Calculated properties

tetragonal MnIrPt (space group #99)
functional: r2SCAN
net magnetic moment μ: 0.00 μ_B/atom

tetragonal pentatitanium trisilicide (Ti5Si3) (space group #140)
functional: r2SCAN
average volume per atom: 15.2 Å³ per atom
lab value: Ti5Si3 (P63/mcm): volume 15.57 Å³/atom (diffraction)

cubic AgPb3 (space group #221)
functional: r2SCAN
formation enthalpy: 0.10 eV per atom

orthorhombic KCuZrSe3 (space group #63)
functional: PBE
volumetric mass density: 4.78 g cm⁻³
cohesion energy: 4.21 eV per atom

cubic perovskite LaCuO3
functional: HSE06
site magnetic moment (max.): 0.98 Bohr magnetons
magnetic polarization J: 0.00 T

triclinic Fe3F8 (space group #2)
functional: r2SCAN+U
average volume per atom: 13.0 Å³ per atom

FeSi-type chromium monosilicide, without spin polarization
functional: r2SCAN
average volume per atom: 11.8 Å³ per atom
lab value: CrSi (P213): volume 12.33 Å³/atom (diffraction)

orthorhombic bismuth oxysulfide (Bi2O2S) (space group #58)
functional: optB86b-vdW
net magnetic moment μ: 0.00 μ_B/atom

hexagonal CrIr (space group #194)
functional: r2SCAN
net magnetic moment μ: 0.00 μ_B/atom

cubic Tl4Sb4O13 (space group #216)
functional: r2SCAN
calculated energy band gap: 0.00 eV

tetragonal BeInAlTe4 (space group #82)
functional: r2SCAN+rVV10
average volume per atom: 30.2 Å³ per atom

rhombohedral HgGa4Sb4Se (space group #160)
functional: HSE06
average volume per atom: 29.0 Å³ per atom

tetragonal MgCuBe (space group #91)
functional: r2SCAN
formation enthalpy: -0.10 eV per atom

hexagonal lanthana (space group #164)
functional: HSE06
calculated min. direct gap: 5.41 eV
lab value: La2O3 (C-form, Ia-3): optical gap 5.6 eV (film, onset of strong absorption, UV absorption edge)

monoclinic U2Cr2C3 (space group #12)
functional: r2SCAN
volumetric mass density: 12.10 g cm⁻³
ΔE vs. competing phases: -57 meV per atom
cohesion energy: 6.07 eV per atom
density of states at the Fermi level: 0.70 per eV per atom

As (space group I4/mcm)
functional: PBE
net magnetic moment μ: 0.00 μ_B/atom